ordered Ga0.25Al0.75As (Cm) / LDA / wavenumber of the lowest-lying optical phonon at the Brillouin zone centre (negative if imaginary) 63.08 cm-1
NbW2CN2 (Cm), Cm chemical order, 44% hetero-pairs / TPSS (remark: doubtful: it includes the strain energy of another functional's geometry) / energy relative to the Pm ordering -0.074 meV atom⁻¹
NaHSO4 (P21/c), +3.6% shear strain between [100] and [010] / r2SCAN / strain energy E_s 1.152 meV atom⁻¹ / shear stress σ_s 0.883 GPa
WVS2Se2 (P3m1) / PBE+D3(BJ) / ΔH_f -0.80 eV atom⁻¹
As2S3 (P-1), -2.25% uniaxial strain along [100], other dimensions held / LDA (remark: doubtful: it includes the strain energy of another functional's geometry) / strain energy E_s -1.767 meV atom⁻¹
ZnHg2Pd (Pmm2), biaxially strained by +3% in the (001) plane / PBEsol (remark: doubtful) / strain energy E_s 5.516 meV atom⁻¹
Mo2Ta (P-3m1) / PBEsol / bulk modulus K 258 GPa
Ag2CO3 (P2_1/m) / HSE06@PBE / theoretical energy gap 1.78 eV [experimental value: band gap = 2.5 eV (monoclinic)]
TiZnO3 (Pm-3m), pressure: 8 GPa / BLYP (remark: doubtful) / mean density of states in a window of roughly ±0.2 eV centred on E_F 0.086 states/eV per atom
ordered Mg0.5Zn0.5O (R-3m) / LDA / atomic volume 9.2 Å3/atom
VTlO2F2 (P2_1) / PBE+U / atomic volume 17.0 Å3/atom
ordered Ge0.75Si0.25 (C2/m), biaxially strained by -0.8% in the (100) plane / PBEsol / atomic volume 21.9 Å3/atom
Ni3PdSi4 (Pm), (001) in-plane biaxial strain of +3%, no out-of-plane cell relaxation / PET-OMat-S (machine-learned potential) / strain energy E_s 23.63 meV atom⁻¹ / direction-averaged in-plane stress σ_ip (positive for tension) 9.096 GPa
thiospinel Ti2CuS4 (Fd-3m) / PBE / atomic volume 18.0 Å3/atom [experimental value: volume = 17.89 Å³/atom (293 K, diffraction)]
Ga2ScY3N6 (Pmmm) / r2SCAN / atomic volume 12.8 Å3/atom
AuBr (I41/amd) / r2SCAN / hole effective mass m_h* harmonically averaged over directions 0.737 m_e
ordered Na0.5Li0.5Ta0.5Nb0.5O3 (R3), uniaxial [1-100] strain of +1% / GLLB-SC (remark: doubtful) / hole effective mass m_h* harmonically averaged over directions 3.848 m_e
corundum-type Ti2O3 / GFN1-xTB (tight binding) / atomic volume 9.5 Å3/atom [experimental value: volume = 10.44 Å³/atom (diffraction)]
Th2AsO2I (P4mm) / LDA / ΔH_f -2.82 eV atom⁻¹
ordered SrZr0.5Hf0.5O3 (P4mm) / HSE06@PBE / theoretical energy gap 5.39 eV
SnAg2Li (P4_2/mmc) / MACE-MPA-0 (machine-learned potential) / ΔH_f -0.15 eV atom⁻¹
ordered Sc0.625Al0.125In0.25N (P2), (001) in-plane biaxial strain of -2.25%, no out-of-plane cell relaxation / PBEsol / hole effective mass m_h* harmonically averaged over directions 0.533 m_e / strain energy E_s 19.89 meV atom⁻¹ / direction-averaged in-plane stress σ_ip (positive for tension) -12.94 GPa
ZrTiMo2Si4 (Pmm2) / PBEsol / atomic volume 15.4 Å3/atom
VO2 (I4_1/amd) / LDA / net magnetization 0.32 μB/atom